Computed values

At the r2SCAN0 level, BrInSb2Se4 (C2/m, #12) (geometry optimized at the r²SCAN+rVV10 level) shows a theoretical band gap of 2.34 eV. Experiment gives it a band gap of 1.35 eV (UV-vis diffuse reflectance).
At the LDA level, GdNi (Cmcm, #63) shows a volume of 18.7 Å³/atom. Experiment gives GdNi (Cmcm) a volume of 20.66 Å³/atom (diffraction).
At the LC-ωPBE level, O6RbTe2Y (Pnma, #62) (at the r2SCAN geometry) shows a theoretical least direct gap of 9.40 eV.
At the r2SCANh level, rock-salt BrLi (Fm-3m, #225) (remark: of the electrons alone, at long wavelengths) shows a refractive index of 1.78 and a birefringence of 0.000. In the lab, it shows a refractive index of 1.78 (rocksalt, single crystal).
According to rVV10, YAB (Al3B4O12Y) has a longitudinal speed of sound of 9.17 km/s, a transverse speed of sound of 4.91 km/s and a Debye temperature of 767 K. In the lab, it shows a Debye temperature of 820 K (calorimetric, approximate value, from 1.5-25 K data, specific heat).
At the r2SCAN level, B6La (Pm-3m, #221) shows a formation energy of -0.62 eV/atom. In the lab, it shows a formation enthalpy of -400.4 kJ/mol (298 K, solution calorimetry in Pt).
According to LC-ωPBE, IrS2 (Pnma, #62) (at the r2SCAN geometry) has a theoretical band gap of 5.58 eV. Experiment gives it an optical gap of 0.9 eV (orthorhombic, polycrystal, p-type).
According to RPBE, K3NaSn3Se8 (P4/nbm) has a volume of 36.0 Å³/atom.
According to PBE, FO5PbSeV (Pbca, #61) has a formation energy of -1.71 eV/atom.
At the r2SCAN+rVV10 level, I2Mo (Cmce, #64) shows a magnetic moment of 0.00 μB/atom.
At the r2SCAN+rVV10 level, CoB (Pnma) shows a formation energy of -0.30 eV/atom.
At the PBEsol level, O5S2Sm2Ti2 (I4/mmm, #139) shows a lattice constant a of 3.801 Å and a lattice constant c of 22.840 Å. Experimentally, it has a = 3.819, c = 22.964 Å (diffraction).
At the vdW-DF3-opt2 level, FeMo2O8Rb (P-3m1, #164) (remark: without LO-TO splitting) shows a highest zone-center phonon of 933 cm-1.
At the PBE level, B3Ca4GdO10 (Cm, #8) shows a spin moment of Gd of 6.78 μB.
According to B3LYP, CoZr2 (I4/mcm, #140) has a lattice constant a of 6.367 Å and a lattice constant c of 5.806 Å. Experiment gives it a = 6.366, c = 5.477 Å (tetragonal, X-ray diffraction).
At the QSGW level, zinc-blende CdTe (F-43m, #216) (geometry optimized at the r²SCAN+rVV10 level) shows a theoretical band gap of 2.11 eV. When it is measured, the band gap is 1.45 eV (cubic).
At the BLYP level, rock-salt CaS (Fm-3m, #225) shows a static dielectric constant of 13.1. In the lab, it shows a static permittivity of 9.3.
According to r2SCAN, cubic AsB has a highest phonon at Γ with LO-TO splitting of 700 cm⁻¹ and a LO phonon at Γ of 700 cm⁻¹. In the lab, it shows a zone-centre LO phonon of 714 cm⁻¹ (zinc blende, Raman scattering).
At the PBE level, half-Heusler HfPdSn (F-43m) shows a volume of 21.4 Å³/atom. When it is measured, the volume is 20.83 Å³/atom (diffraction).
At the revPBE+D3 level, chalcopyrite-type P2SnZn (remark: without LO-TO splitting) shows a highest zone-center phonon of 365 cm-1.
According to MS2, RhSi (P2_1/c, #14) has a formation energy of -0.72 eV/atom. When RhSi (P213) is measured, the formation enthalpy is -122.17 kJ/mol.
According to PBE+D3, cubic O3Tl2 has a lattice constant a of 10.690 Å. When it is measured, a = 10.543 Å (diffraction).
At the DD-RSH-CAM level, AuI3Rb (C2/m, #12) (geometry optimized at the r²SCAN+rVV10 level) shows a theoretical least direct gap of 1.12 eV.
According to PET-OMATPES (a learned potential that was trained on r2SCAN), at its own relaxed structure and not DFT's, 1T-S2Zr (P-3m1, #164) has a volume of 24.1 Å³/atom.
At the PET-OMat, Reuss's bound at 300 K, on a structure that the potential relaxed and DFT didn't level, bcc Mo shows a bulk modulus of 241 GPa. In experiments on it, the bulk modulus is 272 GPa.
According to AM05, Reuss's bound, as under hydrostatic pressure, Bi5CsTi3 (P6/mmm, #191) has a bulk modulus of 14 GPa.
At the BEEF-vdW level, FeO (Fm-3m, #225) shows a spin moment of Fe of 3.40 μB. When it is measured, the ordered moment is 4.03 μB (for Fe, for the composition Fe₀.₉₉O, at 8 K, by neutron diffraction, on a powder).
According to r2SCANh, LiYF4 (I41/a) has a formation energy of -4.10 eV/atom.
At the PBEsol level, fluorite CaF2 shows an electronic permittivity of 2.32. Measurements on it find an electronic permittivity of 2.045 (fluorite).
According to r2SCAN+D3, CaSiN2 (Pbca) has a formation energy of -1.51 eV/atom.
At the HSEsol level, Cs2CdGe3Se8 (P212121) shows a formation energy of -0.73 eV/atom.
According to BLYP, Dy3Ga5O12 garnet has a volume of 12.3 Å³/atom. In the lab, it shows a volume of 11.65 Å³/atom (300 K, diffraction).